First-principles data

Task: estimate the LDA result for MgRbSb (P4/nmm, #129) (pressurized to 1.5 GPa).
Answer: calculated lowest direct band-gap energy E_dir 1.094 eV

Q: What does vdW-DF-C09 give for NiO₂F (C222₁, #20)?
A: The D(E) averaged from about 0.2 eV below to about 0.2 eV above EF is 0.544 states/eV per atom.

Task: estimate the r2SCAN result for NbTaBaF₆ (P312, #149).
Answer: conduction-band effective mass 0.22 mₑ

Task: estimate the SCAN0 result for CuI (C2/m, #12).
Answer: calculated Eg 3.87 eV
When CuI (F-43m) is measured, the band gap is 2.9 eV (298 K, direct).

Q: What does r2SCAN give for Cu₂SrSiS₄ (I4̄2m, #121) (biaxially strained by +3.6% in the (001) plane)?
A: The static dielectric constant κ is 11.3.

Task: estimate the HSE06 result for NaK₂OI (P4/mmm, #123).
Answer: volume per atom 27.3 Å³/atom

Task: estimate the HSE06 result for Au2CdGeSe2S2 (P1).
Answer: volume per atom 26.1 Å³/atom

Q: What does PBEsol give for RbCd4P2Sb (R-3m) (on the lattice of RbCd4P2As) (remark: without LO-TO splitting)?
A: The highest Γ-point phonon frequency is 283 1/cm.

Task: estimate the r2SCAN result for PbHfGe₂O₈ (P2/m, #10).
Answer: ⟨d⟩ from the Pb site to its 6 NNs 2.137 Å

Q: What does AM05 give for YAgS₂ (I4₁/amd, #141) (remark: doubtful: it includes the strain energy of another functional's geometry)?
A: The E_f is -1.25 eV per atom.

Task: estimate the LDA result for Pt₂ZrS₄Se₂ (Cm, #8) (remark: doubtful: it includes the strain energy of another functional's geometry).
Answer: E_f -0.81 eV per atom

Q: What does SevenNet-l3i5 (machine-learned potential) give for Sn₃Ir₃Ru₃In₂Mg (Imm2, #44)?
A: The modulus of rigidity (Hill average) is 15.84 GPa, the Hill-averaged Young's modulus is 45.91 GPa, the highest zone-center phonon frequency of the computed cell is 224.5 1/cm, the excess enthalpy over a mechanical mixture of F4̄3m MgRuIrSn and F4̄3m InRuIrSn is -6.787 meV/atom, the VRH Poisson's ratio is 0.449 and the longitudinal acoustic velocity (polycrystalline average) is 3.733 km/s.

Task: estimate the PBEsol result for BaGeF₆ (R3̄m, #166).
Answer: volume per atom 13.7 Å³/atom
In experiments on it, the volume is 13.63 Å³/atom (diffraction).

Task: estimate the PBEsol result for ScBaO₃ (Pm3̄m, #221).
Answer: room-temperature resistivity 47.8 micro-ohm cm

Task: estimate the DD-r2SCANH result for ordered Mg₀.₅Cd₀.₅S₀.₅Te₀.₅ (R3m, #160) ((0001)-plane biaxial strain: +2%, cell clamped out of plane).
Answer: calculated lowest direct band-gap energy E_dir 2.091 eV

Q: What does PBEsol give for Sn₄AuCo (P4/mmm, #123)?
A: The volume per atom is 21.8 Å³/atom.